DFT results

Compound; Symmetry; System; Functional; Remark; Result; experiment
AcH2; Fm-3m; -0.75% uniaxial strain along [111]; r2SCAN+rVV10; -; "density of states within about 0.2 eV of the Fermi level 0.284 states/eV per atom; mean Fermi velocity 6.018 10⁵ m/s; energy relative to the unstrained cell 0.372 meV/atom; uniaxial stress, positive in tension -0.858 GPa"; -
PtNiAgCu5; Pmm2; uniaxial [001] strain of -0.75%; EAM (force field); -; "energy relative to the unstrained cell 0.124 meV/atom; uniaxial stress, positive in tension -0.408 GPa"; -
BaSrHfGeO6; F-43m; -; DFT-PBEsol; -; energy of formation -2.95 eV per atom; -
CuAu-I Al0.5Ga0.5As; -; uniaxial [100] strain of -0.5%; GW (G0W0 from PBE); -; calculated band gap 1.83 eV; -
ordered Ga0.5Al0.5As0.5P0.5; I212121; -; PET-OMAD-S (machine-learned potential); -; bulk modulus 74 GPa; -
ordered CdS0.5Se0.5; P4/nmm; -; MACE-MPA-0 (machine-learned potential); doubtful: it includes the strain energy of another functional's geometry; energy of formation -0.49 eV per atom; -
Zr2Si2SO7; Cm; -; DFT-r2SCAN; doubtful; mean electron mass 1.82 electron masses; -
TiWAl2; I4/mmm; -; RPBE; -; volume 15.9 Å³ per atom; -
Ag2InSn; Cmmm; (010) biaxial strain, ε = -2%; PET-MAD-S 1.6 (machine-learned potential); -; "energy relative to the unstrained cell 6.186 meV/atom; mean in-plane stress, positive in tension -2.463 GPa"; -
MgZnO2; P3m1; -; DFT (LDA); doubtful: it includes the strain energy of another functional's geometry; energy of formation -2.55 eV per atom; -
MnIr3; Cmcm; (001) biaxial strain, ε = -1%; PET-OMat-S (machine-learned potential); -; volume 13.6 Å³ per atom; -
tetrataenite (NiFe); -; uniaxial [100] strain of +0.5%; DFT (LDA); -; "density of states within about 0.2 eV of the Fermi level 0.662 states/eV per atom; mean Fermi velocity 4.340 10⁵ m/s; spin polarisation near the Fermi level -44.91 %; largest spin moment on one atom 2.583 μB"; unstrained NiFe (alloy, Fm-3m): ordered moment = 2.6 μB (for Fe, neutron diffuse scattering)